1. LaAgF4 in P4/mmm: r2SCAN meta-GGA calculated density 5.61 g/cm3, energy above the lowest-energy combination of other phases 58 meV atom⁻¹, E_coh per atom 5.05 eV/atom
2. Ir₂KO₆ in P3̄1m, (0001) face: r2SCAN meta-GGA work function 3.82 eV
3. ScOsB2 in Pnma: Meep, on r2SCAN WGP extinction ratio at 365 nm 33.5 dB, transmittance of the wire-grid polariser at a wavelength of 365 nm 64 %
4. ZrSiO₄ in I4₁/amd: a learned potential, quasi-harmonic to first order, on a structure that the potential relaxed and DFT didn't thermal expansion coefficient along the c axis at room temperature from a machine-learned potential 4.1 ×10⁻⁶ K⁻¹ [measured: linear thermal expansion coefficient 6.2 10⁻⁶/K (zircon, single crystal, along c)]
5. AlP in F4̄3m, temperature: 300, grain: 20: Boltzmann equation in PET-MAD, on a structure that the potential relaxed and DFT didn't average lattice thermal conductivity at room temperature for a grain size of 20 nm (BTE, machine-learning potential) 14.85 W/(m K)
6. α-SrSiO3 in C2/c, (10-1) surface: r2SCAN meta-GGA ionisation energy 6.49 eV
7. Tl₂Pt in I4/mcm, (100) face: r2SCAN meta-GGA work function 3.68 eV
8. Cu₃K₂Ge₅O₁₄ in P1̄: r2SCAN+U computed Kane energy at the minimum direct band gap 0.05 eV, computed energy of the absorption threshold above the fundamental gap 0.09 eV, birefringence at 589 nm 0.193, RI at 589 nm 1.93
9. NiMg₃Si₃ in C2/m: isotropic Eliashberg theory in r2SCAN r2SCAN-based isotropic Migdal–Eliashberg critical temperature corrected for spin-orbit interaction where applicable 0.4 K
10. Hf₄N₃ in R3̄m, spin-orbit: if heavy: the Boltzmann equation for a metal (on r2SCAN's electron-phonon coupling, with PBEsol's spin-orbit correction) intrinsic (phonon-limited) resistivity ρ at room temperature 35.98 μΩ-cm, electrical resistivity due to phonon scattering at room temperature in the direction of highest conductivity (r²SCAN plus any spin-orbit coupling correction) 28.17 μΩ-cm, ρ_max/ρ_min over directions (r2SCAN, SOC-corrected where applicable) 1.48, conduction-electron mean free path at room temperature calculated with r2SCAN plus any correction for spin-orbit interaction 4.6 nm, Drude momentum relaxation time of electrons at room temperature in r2SCAN, with any spin-orbit coupling correction included 7.8 fs, r2SCAN square-wire resistivity ρ (w = 8 nm, T = 300 K, any SOC correction included) 44.4 μΩ-cm
11. Pb4Hf3TiO12 in Pm: HSE06 hybrid DFT atomic volume 14.0 A^3/atom
12. Al₂YErO₆ in Pmc2₁: r2SCAN meta-GGA shear modulus 127 GPa, Young's modulus (Y) 318 GPa
13. CrO2 in Pnma: r2SCAN meta-GGA atomic volume 10.3 A^3/atom [measured: CrO2 (P42/mnm): volume 9.50 Å³/atom (diffraction)]
14. La2Ti2O7 in Cmc21: r2SCAN+rVV10 calculated density 5.85 g/cm3, energy above the lowest-energy combination of other phases 6 meV atom⁻¹, E_coh per atom 7.16 eV/atom [measured: La2Ti2O7 (P21): density 5.6 g/cm³]
15. Zn₂Ba₃Sb₄ in C2/m: r2SCAN+rVV10, harmonic 1D u_rms(Zn) at 298 K (r2SCAN) 0.121 Å
16. Ti2ZnAl in P4/mmm, (110) surface: r2SCAN meta-GGA work function 3.96 eV